* Ag2CdSiO4 [I-4, tetragonal]: HSE06 volume 13.5 Å³/atom
* MgFeCr4O8 [F-43m, cubic]: HSE06 volume 10.4 Å³/atom
* V5Co [Cmmm, orthorhombic]: r2SCAN volume 12.7 Å³/atom
* SrCaPt8B2 [P6/mmm, hexagonal]: r2SCAN volume 16.4 Å³/atom
* S [P3221]: r2SCAN+rVV10 volume 23.8 Å³/atom; vs experiment: S (Fddd): volume 25.52 Å³/atom (diffraction)
* Mg3VO6 [R-3, rhombohedral]: r2SCAN volume 10.4 Å³/atom
* NiV2Te2O10 [P-1, triclinic]: r2SCAN+U volume 11.9 Å³/atom; vs experiment: volume 11.92 Å³/atom (293 K, diffraction)
* RaSiO3 [P-1, triclinic]: r2SCAN volume 17.3 Å³/atom
* Sr2NiMoO6 [I4/m]: r2SCAN+U volume 12.2 Å³/atom; vs experiment: volume 12.16 Å³/atom (diffraction)
* Ni2SnGe [Pbcm]: r2SCAN volume 15.2 Å³/atom
* NiSnF6 [R-3]: r2SCAN+U volume 12.9 Å³/atom; vs experiment: volume 13.18 Å³/atom (diffraction)
* Mn2Co [Imma]: r2SCAN volume 12.5 Å³/atom
* SrV2O6 [Pbcn, orthorhombic]: HSE06 volume 12.4 Å³/atom; vs experiment: SrV2O6 (Pnma): volume 12.49 Å³/atom (diffraction)
* BaSr4O5 [C2/m]: r2SCAN+U volume 18.0 Å³/atom
* GdOCl [P4/nmm]: r2SCAN+rVV10 volume 17.2 Å³/atom
* Ta2O3(TeO3)2 [P2_1/c, monoclinic]: r2SCAN volume 14.9 Å³/atom; vs experiment: volume 14.55 Å³/atom (diffraction)